Compound, Space group, Case, Functional, Remark, Result, experimental value
Ru2RhNi2Ga5, R-3m, -, OFR2, -, volume 13 Å³ per atom, -
Ag1 Co4 Ni1, P-6m2, -, MS-B86bl, -, net magnetic moment 1.3 μB per atom, -
FeSi, Pm-3m, -0.5% uniaxial strain along [001], PET-OMAD-S (machine-learned potential), -, "energy relative to the unstrained cell 0.206 meV/atom; uniaxial stress, positive in tension -1.356 GPa", -
zincblende HgTe, -, "(110) biaxial strain, ε = -3%", B1WC, -, volume 33 Å³ per atom, unstrained HgTe (F-43m): volume = 33.50 Å³/atom (diffraction)
C10H4Br2N4S4, P2_1/c, -, PET-OMat-S+D3(BJ) (machine-learned potential), doubtful: it relaxed to a cell whose proportions differ from the given one's by over 8%, lowest optical phonon at the zone centre (negative if imaginary) 36.49 cm⁻¹, -
C4H12Si, Pnma, at 6 GPa, r²SCAN+D4, -, mean electron effective mass 0.61 electron masses, -
Al1 As4 Ga1 In3 P1, C2, "(100) biaxial strain, ε = -1.5%", PBEsol, -, "energy relative to the unstrained cell 3.500 meV/atom; mean in-plane stress, positive in tension -1.416 GPa", -
C14H12O8S4, P-1, under uniaxial strain of +0.5% in the [001] direction, r²SCAN+D3(BJ), -, longest distance from S to its first shell of neighbours 1.760 Å, -
Co2 Hf2 In1 Ir2 Si1, P-4m2, -, r²SCAN, -, volume 15 Å³ per atom, -
In1 Sb2 Sn1, P4/mmm, "(001) biaxial strain, ε = -1%", PBEsol, "doubtful: the k-mesh, or the interpolation on it, may be too coarse", density of states within about 0.2 eV of the Fermi level 0.507 states/eV per atom; mean Fermi velocity 8.674 10⁵ m/s, -
high-temperature cubic Ni3Sn, -, -, r²SCAN, doubtful: the cell is unstable against strain in DFT, elastic constant C11 174.0 GPa; elastic constant C12 189.1 GPa; elastic constant C44 108.8 GPa, -
HfTiNbPb, P4mm, -, PBEsol, -, elastic Debye temperature 267.4 K, -
Mg4 Sn3, Immm, under an applied pressure of 1.5 GPa, r²SCAN, "doubtful: the k-mesh, or the interpolation on it, may be too coarse", lattice constant a 3.241 Å; lattice constant b 4.296 Å; lattice constant c 22.75 Å; shortest distance from Mg to its first shell of neighbours 3.054 Å; longest distance from Mg to its first shell of neighbours 3.304 Å, -
anti-CdI2-type Ta2C, -, -, PBEsol, -, density of states within about 0.2 eV of the Fermi level 0.243 states/eV per atom, -
Ba1 Cs2 Sn2 Te4, C2/m, -, PBEsol, -, hole mass (harmonic mean over directions) 0.572 m_e, -
C2H6Ca, P21/c, -, r²SCAN+D3(BJ), -, volume 9 Å³ per atom, -
B2 TiRu, Pm-3m, +2.25% shear deformation between [110] and [001], PBEsol, -, reflectance at 589 nm 59.02 %; refractive index at 589 nm 5.071; extinction coefficient at 589 nm 3.555; refractive index at 193 nm 0.866; extinction coefficient at 193 nm 2.646, -
Cd1 In1 S1 Sb1, R3m, -, MACE-MPA-0 (machine-learned potential), -, formation energy -0.3 eV per atom, -
C18H12N4, P-1, +3% biaxial strain in the (001) plane, non-SCC DFTB+LJ (tight binding), doubtful, mean electron effective mass 6.49 electron masses, -
TiCo, Pm-3m, -2.4% uniaxial strain along [111], HSE06, -, calculated band gap 0.0 eV, "unstrained TiCo (Pm-3m): band gap = 0 eV (a metal, no gap)"
C20H20F6O4PS12, P-1, +1.5% uniaxial strain along [010], HSE06+D3(BJ), -, density of states within about 0.4 eV of the Fermi level 0.059 states/eV per atom, -
Mg2NCl, P-6m2, -, HSE06, -, calculated band gap 0.0 eV, -
Ag2 Ba1 F8 Ir1, P2/m, -, r²SCAN, -, lattice constant a 4.410 Å; lattice constant b 7.690 Å; lattice constant c 5.487 Å; density 6.279 g/cm³; mean distance to the nearest neighbour 2.156 Å; β of the conventional cell 97.70 °, -
Sc5In2N7, C2/m, C2/m order with 48% unlike pairs, r²SCAN, -, calculated smallest direct gap 1.693 eV, -
In7GaSe4S4, P3m1, -1.5% uniaxial strain along [0001], HSE06+D3, -, calculated smallest direct gap 1.362 eV, -
Cr1 O2 Sn1, P6_3/mmc, ↑↑↓↓, HSE06, -, net magnetic moment 0.0 μB per atom, -
As1 C1 Mo3, Cmcm, "(001) biaxial strain, ε = +1%", MS1, -, density of states within about 0.2 eV of the Fermi level 0.745 states/eV per atom, -
WMoSe4, Cmm2, -, rev-vdW-DF2, -, calculated band gap 0.9 eV, "Mo0.5W0.5Se2 (monolayer, P63/mmc): optical gap = 1.57 eV (monolayer, 300 K, photoluminescence)"
In2 Se8 Zn5, I-4m2, -, SevenNet-0 (machine-learned potential), without LO-TO splitting, highest zone-center phonon frequency 205 cm⁻¹, -
Pb3Hg2S4Se, R3m, -, r²SCAN, doubtful: the gap is so narrow that the bands may be crossed or inverted, calculated smallest direct gap 0.733 eV, -
Ta2MoGe2Si4, C222, -, PET-OMat-S (machine-learned potential), -, formation energy -0.4 eV per atom, -
D019 Ti3Sn, P63/mmc, +0.75% uniaxial strain along [0001], PBEsol, "doubtful: the average over energy may be far from the value at the Fermi level itself, and can even change the other way", density of states within about 0.2 eV of the Fermi level 1.078 states/eV per atom, -